Simulation summary

r2SCAN+D4 gives EuIrGe3 [I4mm] a V/N of 19 Å^3/atom.

vdW-DF-cx gives mixed-valence perovskite CsAuI$_{3}$ a V/N of 40 Å^3/atom. In experiments on it, the volume is 41.49 Å³/atom (297 K, diffraction).

revPBE+D3 gives orthorhombic SrZrO$_{3}$ [No. 62] a V/N of 14 Å^3/atom. When SrZrO3 (Pnma) is measured, the volume is 13.79 Å³/atom (diffraction).

optB88-vdW gives NdB6 [Pm-3m] a V/N of 10 Å^3/atom. Experimentally, NdB6 (Pm-3m) has a volume of 10.05 Å³/atom (diffraction).

SCAN predicts that rutile OsO$_{2}$ has a V/N of 11 Å^3/atom. In the lab, it shows a volume of 10.75 Å³/atom (diffraction).

r2SCANh gives B2 IrAl [Pm-3m] a V/N of 13 Å^3/atom.

DFT-PBEsol predicts that α-Sn [Fd-3m] has a V/N of 35 Å^3/atom. Experimentally, it has a volume of 34.19 Å³/atom (diffraction).

PBE0 predicts that defect chalcopyrite HgIn$_{2}$Se$_{4}$ has a V/N of 29 Å^3/atom. In experiments on it, the volume is 28.00 Å³/atom (diffraction).